Calculated properties

Calculations on a neutral H interstitial in Ba3C [P-31m] (24-atom cell) with GGA-PBE yield a displacement d_max of the most displaced host atom of 0.156 angstrom. With PBE+rVV10L, we obtain for α-germanium monoselenide [No. 62] (remark: doubtful: it includes the strain energy of another functional's geometry) an E_form of -0.26 eV atom⁻¹. Experiment gives it a formation enthalpy of -50.3 kJ/mol (298.15 K). Calculations on V2WTi [Fm-3m] with GGA-PBE yield a DOS within ~0.2 eV of EF of 1.687 states/eV per atom and an average band velocity magnitude at EF of 3.746 10⁵ m/s. With GGA-PBEsol, we obtain for a neutral O interstitial in Ti4CN3 [Cmmm] (32-atom cell) a DOS within ~0.4 eV of EF of 0.331 states/eV per atom. With HSE06@PBE, we obtain for a sheet of WMoSe3Te [C2/m] (2 layers) a calculated E_gap of 1.40 eV. Calculations on RbAgIn2Br8 [P-1] with GGA-PBEsol (remark: doubtful) yield a hole conductivity effective mass (directional harmonic mean) of 1.533 m0. With AM05, we obtain for Cr2CO [P-6m2] (remark: doubtful) a DOS within ~0.2 eV of EF of 0.778 states/eV per atom and an average band velocity magnitude at EF of 3.510 10⁵ m/s. Calculations on chromium mononitride(11-20) surface [No. 187] (slab thickness = 6.7 Å) with GGA-PBE yield a mean nearest-neighbour distance of 1.954 angstrom, a film thickness measured between the outermost atomic centers of 5.293 angstrom and a shortest nearest-neighbor distance of 1.886 angstrom. Calculations on As-site Ge in AsCa2H [No. 123] (on 1 of 8 sublattice sites) with r²SCAN (remark: doubtful) yield a net spin magnetisation per cell of 0.333 μ_B and a largest on-site spin moment of 0.104 μ_B. Calculations on intermetallic Cu3Sn(100) surface [No. 59] (slab thickness = 4.3 Å) with GGA-PBE yield a workfunction of 4.42 eV. Calculations on a (11-20)-oriented surface of potassium mercury arsenide KHgAs [No. 194] (slab thickness = 9.0 Å) with GGA-PBEsol yield an E_vac − E_CBM of 3.09 eV. Calculations on the (0001) surface of corundum-type In2O3 [R-3c] (7.3 Å film) with AM05 (remark: doubtful: it includes the strain energy of another functional's geometry) yield a surface formation energy of 1.14 J m⁻². Calculations on a sheet of arsenic(III) selenide [No. 12] (1-layer) with PBE+D3(BJ) yield a cleavage energy of 0.49 J m⁻². With DFT-LDA, we obtain for a (0001) film of Si3N4 (about 7 Å thick, with Sb for the outermost N) a mean nearest-neighbour distance of 1.784 angstrom, a vertical height h between the lowest and highest atoms of 8.553 angstrom and a nearest-neighbour separation between a substitutional atom and the host film of 2.882 angstrom. Calculations on neutral Al on the P site (site 1 of 2) in Al5As2P3 [No. 119] (50-atom host supercell, chemical potentials taken from the elemental phases) with MACE-MPA-0 (machine-learned potential) yield an E_form of 2.90 eV. Calculations on a neutral vacant Ge site (site 1 of 4) in CGe4Si4Sn [No. 8] (30-atom host supercell, chemical potentials taken from the elemental phases) with GGA-PBE yield an E_form of 0.62 eV. With GGA-PBE, we obtain for intermetallic Nb2Mo3W [No. 156] a DOS within ~0.4 eV of EF of 0.568 states/eV per atom and a mixing enthalpy with respect to P-3m1 NbMo2 and P-3m1 NbW2 of -0.115 meV/atom. Calculations on alpha-scandium(10-10) surface (slab thickness = 8.6 Å) with GGA-PBEsol yield a workfunction of 3.55 eV. In experiments on Sc (P63/mmc), the work function is 3.5 eV. With GGA-PBE, we obtain for rock-salt lead(II) selenide(001) surface (slab thickness = 18.3 Å) a surface formation energy of 0.18 J m⁻². Calculations on ilmenite-type cobalt metatitanate(0001) surface (slab thickness = 9.3 Å) with rigid-ion Morse (force field) yield a surface formation energy of 0.98 J m⁻². Calculations on Se-site Sb (site 1 of 3) in Mo2SSe3 [No. 156] (on 1 of 12 sublattice sites) with HSE yield a calculated largest energy gap near the Fermi level of 0.723 eV and a calculated HOMO-LUMO gap of 0.000 eV. With GGA-PBEsol, we obtain for intermetallic Y3Fe2 [No. 176] a spin polarization near the Fermi level of -28.75 %. Calculations on the strontium cobalt nickel arsenide SrCoNiAs2 [No. 119] with SevenNet-l3i5 (machine-learned potential) yield an isotropic shear modulus μ (Hill approximation) of 21.80 GPa, an E_Hill of 57.71 GPa, an elastic stiffness constant C11 of 141.3 GPa, an elastic stiffness constant C12 of 38.97 GPa, an elastic stiffness constant C13 of 50.99 GPa and an elastic stiffness constant C33 of 43.48 GPa. With MACE-MPA-0 (machine-learned potential), we obtain for a neutral Mg vacancy (3-fold site) in Mg2AsBr [R3m] (28-atom cell, from the pure elements) an E_form of 2.85 eV. Calculations on Ag2BrCl(11-20) surface [No. 166] (slab thickness = 4.1 Å) with GGA-PBE yield an E_vac − E_CBM of 3.69 eV. With SevenNet-0 (machine-learned potential), we obtain for a neutral vacant Ti site in barium titanium platinum oxide Ba4Ti2PtO10 [No. 64] (34-atom host supercell, chemical potentials taken from the elemental phases) an E_form of 12.00 eV. Calculations on MgCdZn2Te4 [Cm] with PBE+D3(BJ) yield a hole conductivity effective mass (directional harmonic mean) of 0.206 m0. With HSE06@PBE, we obtain for the (11-20) surface of Na3LiS4 [P-6m2] (6.5 Å film) a valence band maximum below the vacuum level of 4.84 eV. With DFT-LDA, we obtain for Cd2STe2Zn(11-20) surface [No. 156] (slab thickness = 8.6 Å) (remark: doubtful: it includes the strain energy of another functional's geometry) a surface formation energy of 0.36 J m⁻². With rev-vdW-DF2, we obtain for Cu-site Bi in copper cobalt sulfide [No. 141] (on 1 of 4 sublattice sites) (remark: doubtful: it includes the strain energy of another functional's geometry) a substitution energy of 2.05 eV. With r²SCAN, we obtain for Ba-site La in barium calcium molybdenum oxide Ba2CaMoO6 [No. 87] (on 1 of 6 sublattice sites) a net spin magnetisation per cell of 0.978 μ_B. Calculations on a (010)-oriented surface of hafnium titanium nitride HfTiN2 [No. 59] (slab thickness = 4.4 Å) with MACE-MPA-0 (machine-learned potential) yield a surface formation energy of 1.37 J m⁻².